Ga₂Al₅As₅Sb₂ (space group #160), neutral Sb_Al (site 3 of 5), supercell size: 42 atoms, reference: pure elements by LDA (remark: doubtful: it includes the strain energy of another functional's geometry) → ΔE_f 2.29 eV
yellow thallium iodide by rev-vdW-DF2 → atomic volume 39.0 Å3/atom [experimental value: volume 38.86 Å³/atom (diffraction)]
InGaAlSb₃ (11-20) surface (space group #156), 4.4 Å thick by PBEsol → E_vac − E_VBM 4.95 eV
InBGaAl₂P₅ (space group #160) by PBEsol → theoretical band gap 0.16 eV